Simulation summary

According to PET-MAD-S 1.6 (machine-learned potential), lithium thiogallate (P3m1) has a cell volume per atom of 20 A^3/atom. Experimentally, LiGaS2 (Pna21) has a volume of 19.90 Å³/atom (diffraction).

At the PBE level, Ni2GeSi (Pmc21) shows a cell volume per atom of 13 A^3/atom.

According to PBEsol, Ta3CN2 (Cm) has a cell volume per atom of 11 A^3/atom.

At the GFN1-xTB (tight binding) level, zincblende SnSi shows a cell volume per atom of 27 A^3/atom.

According to SevenNet-l3i5+D3(BJ) (machine-learned potential), Zn2SnSiO6 (R3) has a cell volume per atom of 10 A^3/atom.

At the r2SCAN level, galena (lead sulfide) (Fm-3m) shows a cell volume per atom of 26 A^3/atom. Measurements on it find a volume of 25.86 Å³/atom (120 K, diffraction).

At the PBE level, Ga4N3As (Pmm2) shows a cell volume per atom of 14 A^3/atom.

According to rev-vdW-DF2, 1T-PtS2 (P-3m1) has a cell volume per atom of 18 A^3/atom. In the lab, it shows a volume of 18.26 Å³/atom (diffraction).

According to SevenNet-0 (machine-learned potential), SnGeSi2O8 (C2) has a cell volume per atom of 16 A^3/atom.

According to PBEsol, BaGa4Sn (P3m1) has a cell volume per atom of 23 A^3/atom.

At the PBEsol level, Al4P3As (Amm2) shows a cell volume per atom of 21 A^3/atom.

At the MACE-MPA-0 (machine-learned potential) level, KNa2Nb3O9 (P3m1) shows a cell volume per atom of 13 A^3/atom.

At the PBEsol level, MnP-type rhodium germanide shows a cell volume per atom of 15 A^3/atom. Experiment gives RhGe (Pnma) a volume of 15.01 Å³/atom (diffraction).

At the MACE-MPA-0 (machine-learned potential) level, Cu3AsSe4 (Fmm2) shows a cell volume per atom of 22 A^3/atom.

According to rev-vdW-DF2, W3Te5S (Cm) has a cell volume per atom of 25 A^3/atom.

At the optB88-vdW level, TaSnS3Se (Pm) shows a cell volume per atom of 24 A^3/atom.